DFT results

Formula; Space group; System; Functional; Remark; Result; measured
NbW4; I4/mmm; neutral Nb-on-W antisite (next to 4 Nb and 4 W), 25-atom cell, W-rich; rev-vdW-DF2; doubtful: it includes the strain energy of another functional's geometry; formation energy 0.14 eV; -
β-GaAlO₃(0 0 1) surface; C2/m; 11.2 Å thick film; PBE+D4; -; computed minimum direct band gap 1.447 eV; GaAlO3 (alloy, R-3c): band gap = 6.45 eV (film, XPS energy-loss onset)
Cu₁₅Al₄ intermetallic; P4/mmm; substitutional zinc on the aluminum site (site 2 of 2), 25% Zn-doped; LDA; -; density of states within about 0.4 eV of the Fermi energy 0.292 states/eV per atom; -
WSiC₂; P3m1; -; PBE; -; lowest zone-centre optic mode frequency (negative when imaginary) 150.2 1/cm; -
AuCu2Sn; Cmcm; (001) surface, 6.6 Å film; PBE+D3(BJ); doubtful: it includes the strain energy of another functional's geometry; E_surf 1.59 J m⁻²; -
TaNbO₅ (tantalum niobium oxide); Cm; (0 1 0) face, 7.7 Å thick film; PBE; -; EA 4.01 eV; -
V₆GeSi; Pm3̄; -; PBE; -; "lattice parameter along the a axis 4.729 Å; density ρ 6.379 g/cm^3; average nearest-neighbor distance 2.387 Å; average bond length from Ge to its 12 closest atoms 2.658 Å"; -
Al4GeO8; C2/m; (001) surface, 7.6 Å film; HSE06@PBE; -; computed band gap 3.70 eV; -
GaLuO3; Cm; -; PBEsol0; -; computed band gap 4.20 eV; -
BiSbSeTe₂; Cm; neutral antimony vacancy (next to 3 Se and 3 Te), 30-site supercell, all Δμ = 0 relative to the elemental phases; LDA; doubtful: it includes the strain energy of another functional's geometry; formation energy 1.91 eV; -
trigermanium tetranitride; I4̄3d; neutral germanium vacancy, 28-atom simulation cell; PBEsol; -; "mean outward relaxation of the nearest neighbours around the defect 0.013 Å; maximum atomic displacement in the host lattice 0.104 Å"; -
Li₈Se₃S; Pm3̄m; -; WC; -; ΔHf -1.32 eV/atom; -
Li2In2Ta3NbN8; C222; -; PBEsol; -; ΔHf -0.72 eV/atom; -
fluorite-type CoSi2; Fm-3m; (110) surface, 7.5 Å film; PBEsol; -; "average nearest-neighbor distance 2.286 Å; distance between the top and bottom atomic planes of the slab 5.690 Å; minimum distance between any two atoms 2.281 Å"; -
corundum-type In2O3; R-3c; (0001) surface, 7.3 Å film; r²SCAN; -; E_vac − E_VBM 6.99 eV; In2O3 (Ia-3): ionisation energy = 8.15 eV
anhydrous calcium sulfate(1 1 0) surface; F4̄3m; 9.1 Å thick film; HSE06@PBE; -; EA 2.22 eV; -
SbTiNbO₆; P1̄; -; HSE03; -; "computed maximum gap around the Fermi energy 3.171 eV; computed gap between the highest occupied and lowest unoccupied levels 3.171 eV"; -
Th2Cu; I4/mcm; (101) surface, 11.1 Å film; r²SCAN; -; density of states within about 0.2 eV of the Fermi energy 1.138 states/eV per atom; -
rutile magnesium difluoride(0 0 1) surface; -; 4.5 Å thick film; HSE06@PBE; -; computed minimum direct band gap 7.851 eV; bulk MgF2 (P42/mnm): band gap = 12.0 eV
Zn₅SeTe₄(1 0 0) surface; I4̄; 18.9 Å thick film; PBE; -; computed minimum direct band gap 1.183 eV; -
sodium yttrium tetrafluoride; R3̄m; -; vdW-DF; -; computed band gap 6.82 eV; -
GST-124; R3m; nanosheet, 1-layer; r²SCAN+rVV10; -; cleaving energy 0.33 J m⁻²; -
WMoSe₄ (tungsten molybdenum selenide); C2/m; nanosheet, 1-layer; HSE06@PBE; -; EA 3.28 eV; -
SnSi₅ (tin silicide); P3m1; -; revTPSS; doubtful: the gap is so narrow that the bands may be crossed or inverted; computed band gap 0.04 eV; -
B20 PtAl(1 1 0) surface; -; 6.9 Å thick film; PBEsol; -; "average nearest-neighbor distance 2.501 Å; distance between the top and bottom atomic planes of the slab 6.084 Å; minimum distance between any two atoms 2.491 Å"; -
Sn₂GeSi; P3m1; neutral tin vacancy (next to 4 Sn), 32-atom simulation cell; RPBE; -; density of states within about 0.4 eV of the Fermi energy 0.254 states/eV per atom; -
TaWS₂Se₂; P3m1; neutral antisite tantalum on the tungsten sublattice, 24-atom simulation cell; LAK; -; density of states within about 0.4 eV of the Fermi energy 0.436 states/eV per atom; -
PtHg₂GaPb₂ intermetallic; R3̄m; neutral antisite platinum on the gallium sublattice, 24-atom simulation cell; PBE; -; density of states within about 0.4 eV of the Fermi energy 0.418 states/eV per atom; -
Hf₃VSe₈ (hafnium vanadium selenide); C2/m; nanosheet, 1-layer; PBE+D3(BJ); doubtful; "average nearest-neighbor distance 2.594 Å; vertical height h between the lowest and highest atoms 3.286 Å; lattice parameter along the a axis 7.245 Å"; -
MoAsF; R3m; nanosheet, 1-layer; PBE+D3(BJ); doubtful; EA 4.58 eV; -
Nb₂S₅ (niobium sulfide); Pmmn; nanosheet, 1-layer; r²SCAN+rVV10; -; EA 5.79 eV; -
SnSi₅C₆; P3m1; -; PBE; -; "lattice parameter along the a axis 3.176 Å; length of lattice vector c 15.68 Å"; -